Formula  Space group  Case  measured  Method  Remark  Result
Mg₃PtPd  -  thin film exposing the (001) face, ~9 Å slab cut parallel to {110} of the tetragonal parent structure, with Ag occupying the outermost Mg sites  -  HSE  -  density of states within about 0.2 eV of the Fermi energy 0.257 states/eV per atom
InGaSb₂  C222  point defect Sn(In) (site 2 of 2), on 1 of 9 sublattice sites  -  HSE  doubtful: the cells may differ in a second way, such as a distortion that only some of them made, so their differences needn't come from the stated change  density of states within about 0.4 eV of the Fermi energy 0.370 states/eV per atom
Au₂GeSb (11-20)  R-3m  4.0 Å slab  -  SevenNet-0 (machine-learned potential)  -  specific surface energy 0.40 J m-2
Rb₂CoF₄ (001)  I4/mmm  13.7 Å slab  -  r²SCAN  -  specific surface energy 0.16 J m-2
Na2LiIrCl6  R3  neutral Cl vacancy (site 1 of 2), 40-atom cell  -  HSEsol  -  calculated largest energy gap near the Fermi level 2.713 eV; calculated HOMO-LUMO energy gap ΔEHL 2.713 eV; total magnetic moment per cell 1 μ_B; largest local spin magnetic moment μ_spin 0.703 μ_B
Rh₂AgZn₃  Cmmm  point defect V(Zn)× (14-fold site), 24-atom supercell  -  WC  -  density of states within about 0.4 eV of the Fermi energy 0.367 states/eV per atom
Al₇P₂AsSb₄  R3m  point defect Sn(Sb) (site 1 of 4), on 1 of 16 sublattice sites  -  HSE  doubtful: differences from other cells or methods may come from unequal k-meshes, smearings or other settings  calculated largest energy gap near the Fermi level 0.562 eV
rock-salt PbSe  Fm-3m  point defect Ni(Pb), on 1 of 16 sublattice sites  -  r2SCAN+rVV10  doubtful: it includes the strain energy of another functional's geometry  substitution energy E_sub 1.89 eV
Sc4Ru2PdGa  R-3m  -  -  r²SCAN  -  volume 17.1 Å3/atom
BeCd₃S₄  P-43m  -  -  PBEsol+D3(BJ)  -  calculated largest energy gap near the Fermi level 1.618 eV; calculated HOMO-LUMO energy gap ΔEHL 1.618 eV
Co₂PtNi (100)  I4/mmm  5.4 Å slab  -  HSE  doubtful: the cells may be in different spin or electronic states, so their differences needn't come from the stated change  density of states within about 0.2 eV of the Fermi energy 0.317 states/eV per atom; spin polarisation of the electronic states near the Fermi level -30.25 %; largest local spin magnetic moment μ_spin 2.304 μ_B
Pb₄SnSe₄Te (11-20)  R-3m  4.3 Å slab  bulk Pb4SnSe4Te (alloy, Fm-3m): band gap 0.14 eV (300 K, handbook value)  HSE  -  calculated VBM–CBM gap 1.91 eV
Sc₃CoAg₂  Cmmm  point defect V(Ag)× (next to 6 Ag and 8 Sc), pure-element reservoirs, 36-atom supercell  -  PET-OMat-S (machine-learned potential)  -  defect formation energy 1.39 eV
CuPd₆AuSn₄ (10-10)  P-3m1  7.8 Å slab  -  HSE  -  calculated VBM–CBM gap 0.00 eV
ScCuZnAl  F-43m  Y substituting for Sc, 1 in 8  -  GGA-PBEsol  -  substitution energy E_sub 0.23 eV
IrN2  P21/c  O substituting for N (site 2 of 2), 1 in 24  -  r²SCAN  -  a-axis lattice constant 4.841 Å; b 4.894 Å; lattice constant c 4.886 Å; average distance from the dopant atom to the nearest neighboring atom 1.622 Å; per-atom volume change ΔV/V0 0.621 %